We ran GW (G0W0@r2SCAN) on a (010) slab of orthorhombic Ga2AlPAs2 [No. 44] (11.9 Å thick) and found that its calculated minimum vertical band gap is 2.432 eV. When Va_Au⁰ in triclinic MgAuF5 [No. 2] (28-atom host supercell) is calculated with DFT-PBEsol, the average outward relaxation of the first-neighbor shell around the defect is -0.011 Å and the largest displacement magnitude among host-lattice atoms is 1.040 Å. We ran DFT (r2SCAN) on a (11-20) slab of rhombohedral Ir3Co [No. 166] (6.7 Å thick) (remark: doubtful) and found that its work function is 4.59 eV. We ran DFT-PBEsol on W_Ir⁰ in orthorhombic IrWO5 [No. 38] (28-atom supercell, referenced to the pure elements) and found that its defect formation enthalpy ΔHf is -5.17 eV. When Hf4ZrS8Te2 [P3m1] is calculated with HSE06+D3(BJ), the DOS within ~0.4 eV of EF is 0.170 states/eV per atom. When Si_In in rhombohedral InGaAl2O6 [No. 160] (1 out of 4) is calculated with DFT-PBEsol, the calculated largest Eg near the Fermi energy is 2.245 eV and the calculated HOMO-LUMO energy gap ΔEHL is 0.000 eV. We ran HISS on a (001) slab of orthorhombic V2Ru2Ga [No. 63] (8.3 Å thick) and found that its work function is 4.82 eV. When Ti3VMoC5 [Cm] is calculated with optB88-vdW (remark: doubtful: it includes the strain energy of another functional's geometry), the ΔE_mix vs. C2/m Ti3V2C5 and C2/m Ti3Mo2C5 is -3.458 meV atom⁻¹. We ran DFT-PBEsol on monoclinic HfSi [No. 15] and found that its atomic volume is 16.6 Å³ per atom. In experiments on HfSi (Pnma), the volume is 16.97 Å³/atom (diffraction). When W_Hf (site 3 of 3) in trigonal Hf3Ti3C2N4 [No. 156] (1 out of 12) is calculated with DFT (r2SCAN) (remark: doubtful), the substitutional energy is 2.73 eV. We ran DFT-PBEsol on Va_Au⁰ (4-fold site) in orthorhombic Sr2Au3CuGa4 [No. 21] (30-atom host supercell) and found that its DOS within ~0.4 eV of EF is 0.451 states/eV per atom. When Va_Ni⁰ (site 2 of 3) in trigonal Ni3Au3InSn5 [No. 156] (36-atom supercell, referenced to the pure elements) is calculated with hybrid DFT (HSE06) (remark: doubtful: it includes the strain energy of another functional's geometry), the defect formation enthalpy ΔHf is 0.87 eV. We ran hybrid DFT (HSE06) on orthorhombic Cs2UO4 [No. 65] and found that its calculated largest Eg near the Fermi energy is 3.913 eV and its calculated HOMO-LUMO energy gap ΔEHL is 3.913 eV. When Ge9C [Cm] is calculated with PET-OMAD-S (machine-learned potential), the lowest ω_opt(Γ) (< 0 if imaginary) is 65.60 cm-1. We ran hybrid DFT (HSE06) on Va_Ag⁰ in monoclinic CaAg2ZnF8 [No. 12] (24-atom host supercell) and found that its DOS within ~0.4 eV of EF is 0.188 states/eV per atom. We ran rev-vdW-DF2 on Sr_La in tetragonal La4Rh [No. 141] (1 out of 24) and found that its DOS within ~0.4 eV of EF is 1.304 states/eV per atom. When a neutral P vacancy in Ca2Cu2PAs [P-6m2] (24-atom cell, from the pure elements) is calculated with hybrid DFT (HSE06) (remark: doubtful: it includes the strain energy of another functional's geometry), the defect formation enthalpy ΔHf is 4.15 eV. We ran DFT (r2SCAN) on a neutral Ir vacancy in Ti2Ir6B [Fm-3m] (36-atom cell) and found that its DOS within ~0.4 eV of EF is 0.359 states/eV per atom. When a (010) slab of orthorhombic TaNiGe [No. 62] (5.6 Å thick) is calculated with DFT (r2SCAN), the work function is 4.76 eV. When tetragonal RuNi4Al5 [No. 83] is calculated with DFT-PBEsol, the DOS within ~0.2 eV of EF is 0.451 states/eV per atom, the G_VRH is 85.78 GPa, the modulus of elasticity (Hill average) is 222.2 GPa, the C11 is 292.3 GPa, the C12 is 105.4 GPa and the C13 is 144.1 GPa. When As_Sb (site 1 of 2) in tetragonal Sc8SnSb5 [No. 82] (1 out of 10) is calculated with DFT-PBEsol, the substitutional energy is -0.55 eV. When the (001) surface of AuCuSeS3 [P21/m] (7.6 Å film) is calculated with HSE03+SOC (remark: doubtful: it includes the strain energy of another functional's geometry), the E_surf is 0.14 J/m2. We ran hybrid DFT (HSE06) on KPbIrH6 [P3m1] and found that its E_form is -0.20 eV/atom. When Cd_In (2-fold site) in monoclinic In2SnBi2 [No. 12] (1 out of 12) is calculated with DFT (LDA), the substitutional energy is 0.14 eV. When K substituting for Sc (site 1 of 2) in Y3ScO6 [R-3] (1 in 4) is calculated with hybrid DFT (HSE06), the calculated largest Eg near the Fermi energy is 5.175 eV, the calculated HOMO-LUMO energy gap ΔEHL is 0.216 eV, the total spin magnetic moment of the cell is 2 Bohr magnetons and the largest single-site spin moment (m_max) is 0.269 Bohr magnetons. We ran r2SCAN+D3(BJ) on a free-standing 2D crystal of monoclinic VCl3 [No. 12] (thickness 1 layer) (remark: doubtful) and found that its largest single-site spin moment (m_max) is 1.815 Bohr magnetons. When the (110) surface of Mn4Co3Ni [P4/mmm] (6.0 Å film) is calculated with DFT-PBEsol, the calculated E_gap is 0.00 eV. When Bi_As (site 2 of 2) in monoclinic Sc5As4Se [No. 12] (1 out of 12) is calculated with AM05 (remark: doubtful: it includes the strain energy of another functional's geometry), the substitutional energy is 1.99 eV. We ran r2SCAN+SOC on Au_La⁰ in tetragonal La2Pd3AuSb4 [No. 115] (30-atom supercell, referenced to the pure elements) (remark: doubtful: it includes the strain energy of another functional's geometry) and found that its defect formation enthalpy ΔHf is 4.67 eV. We ran DFT-PBEsol on Ni_Cu (site 2 of 2) in kesterite Cu2ZnGeS4 [No. 82] (doped with 25% nickel) and found that its total spin magnetic moment of the cell is 0.953 Bohr magnetons and its largest single-site spin moment (m_max) is 0.573 Bohr magnetons. We ran DFT-PBEsol on cubic Rb2NbCl6 [No. 225] and found that its DOS within ~0.4 eV of EF is 0.771 states/eV per atom. When orthorhombic TaSi2C3 [No. 36] is calculated with hybrid DFT (HSE06), the calculated E_gap is 0.00 eV.